Q: What does PET-OMat-S+D3(BJ) (machine-learned potential) give for HgMnTe2 (space group Cm)?
A: The compression modulus is 40 GPa.

Task: estimate the DFT (LDA) result for spinel ZnGa2O4 (space group Fd-3m).
Answer: density 6.321 g/cc, mean NN distance 1.958 Å, cell parameter a 8.267 Å and average distance from the Ga site to its 6 nearest neighbors 1.979 Å
Experiment gives it a density of 6.1544 g/cm³ and a = 8.334 Å (cubic normal spinel).

Q: What does DFT (PBE) give for Pt6CuAl (space group P4/mmm) (remark: doubtful: it includes the strain energy of another functional's geometry)?
A: The formation energy per atom is -0.36 eV/atom.

Q: What does MACE-MPA-0 (machine-learned potential) give for PbBaZr2O6 (space group P4/mmm)?
A: The volume per atom is 15.2 Å³ per atom.

Task: estimate the DFT (PBEsol) result for CsCl-type YZn.
Answer: DOS within ~0.2 eV of EF 1.142 states/eV per atom, avg. Fermi velocity vF 2.914 10⁵ m/s, direction-averaged Drude plasma frequency 4.159 eV and direction-averaged ρλ 10.09 10⁻¹⁶ Ω m²

Q: What does DFT (PBE) give for SnSi2CGe2 (space group Imm2) (-2.4% biaxial strain in the (010) plane)?
A: The DOS within ~0.2 eV of EF is 0.021 states/eV per atom, the strain energy per atom is 13.87 meV per atom and the average in-plane stress (tensile positive) is -4.794 GPa.

Q: What does r2SCAN+rVV10 give for ordered W0.5Mo0.5S0.5Se1.5 (space group Cm)?
A: The computed band gap is 0.86 eV.

Q: What does Stillinger-Weber (force field) give for Zn2Hg6SeSTe6 (space group R3m)?
A: The G_VRH is 16.52 GPa, the Hill-averaged Young's modulus is 44.51 GPa, the c11 is 71.52 GPa, the c12 is 36.87 GPa, the c13 is 35.66 GPa and the c33 is 76.03 GPa.